trigonal SnSiC2 [#156]
functional: RPBE+D3
effective mass of electrons: 0.45 m_0

monoclinic Zr2I3Br3 [#6]
functional: PET-OMat-S+D3(BJ) (machine-learned potential)
volume per atom: 34 A^3/atom

orthorhombic ReW2O9 [#65]
functional: PET-OMAD-S (machine-learned potential)
volume per atom: 15 A^3/atom

GeSnO4 [Cmmm]
functional: GGA-PBEsol
calculated smallest direct gap: 0.928 eV

GaAlPSb [R3m], +3% biaxial strain in the (10-10) plane, other dimensions held
functional: HSE06
calculated smallest direct gap: 0.740 eV

orthorhombic Sn2Cd2STe3 [#47]
functional: PET-MAD-S 1.6 (machine-learned potential)
GH: 25.85 GPa
modulus of elasticity (Hill average): 65.86 GPa

Li2CuSb [F-43m]
functional: GW (G0W0@LDA)
calculated smallest direct gap: 1.477 eV

beta-tin-type indium antimonide [#119], biaxially strained by -0.5% in the (001) plane
functional: GGA-PBEsol
N(E) within ~0.2 eV of EF: 0.400 states/eV per atom
average Fermi velocity: 12.12 10⁵ m/s
strain energy: 0.471 meV/atom
average in-plane stress (σxx + σyy)/2 (tensile > 0): -0.600 GPa

trigonal Be2CaCS [#156], biaxially strained by +3.6% in the (0001) plane
functional: GGA-PBE
remark: without LO-TO splitting
highest optical phonon frequency at Γ: 848 cm^-1

molybdenum diselenide, 2D form, +2% in-plane uniaxial strain perpendicular to the shortest lattice vector
functional: HSE06
calculated smallest direct gap: 1.959 eV

cubic chromium monosilicide [#198], [111] axis strained uniaxially by +1.5%
functional: GGA-PBE
calculated E_gap: 0.0 eV
measured: unstrained CrSi (P213): band gap = 0 eV (metallic, no gap)

cubic AuAgPd2 [#225]
functional: PET-OMat-S (machine-learned potential)
frequency of the lowest Γ-point optical mode (negative values denote imaginary frequencies): 114.8 cm^-1

rock-salt sodium bromide
functional: GGA-PBEsol
average high-frequency dielectric constant: 2.943
zero-frequency electronic refractive index (directional average): 1.716
optical birefringence (extraordinary minus ordinary): 0.000
measured: electronic permittivity = 2.62 (square of refractive index, labelled sodium D line), refractive index = 1.6412 (at 589.3 nm)

trigonal AlGaAs2 [#156], biaxially strained by +1.5% in the (0001) plane
functional: HSE06@PBE
calculated E_gap: 1.3 eV

CaCdGeP2 [P63mc], +2% uniaxial strain along [11-20]
functional: GGA-PBEsol
strain energy: 1.209 meV/atom
stress along the uniaxial loading direction (positive for tension): 1.026 GPa

monoclinic TiW2HfSi4 [#6], biaxially strained by -1% in the (001) plane
functional: GGA-PBEsol
volume per atom: 15 A^3/atom

hexagonal Re3As2S3 [#189]
functional: PET-OMAD-S (machine-learned potential)
frequency of the lowest Γ-point optical mode (negative values denote imaginary frequencies): 78.03 cm^-1

Pb2HfZrO6 [I4mm]
functional: GGA-PBEsol
volume per atom: 14 A^3/atom

orthorhombic AgNS2 [#44], P = 4 GPa
functional: r2SCAN+D3(BJ)
volume per atom: 16 A^3/atom

rhombohedral SnPbI4 [#166]
functional: optB88-vdW
volume per atom: 44 A^3/atom

SbAsF6 [Pm], +1.8% shear strain between [100] and [010]
functional: PBE+D3(BJ)
remark: doubtful
maximum first-shell F–neighbour separation r_max: 2.008 Å

rhombohedral SbAlP2 [#160]
functional: MACE-MPA-0 (machine-learned potential)
volume per atom: 26 A^3/atom

trigonal BeCdSSe [#156]
functional: r2SCAN+rVV10
hole conductivity effective mass (directional harmonic mean): 0.435 m_0

MgCd2SeTe2 [Cm], +1.5% uniaxial strain along [010]
functional: HSE06@PBE
calculated E_gap: 1.9 eV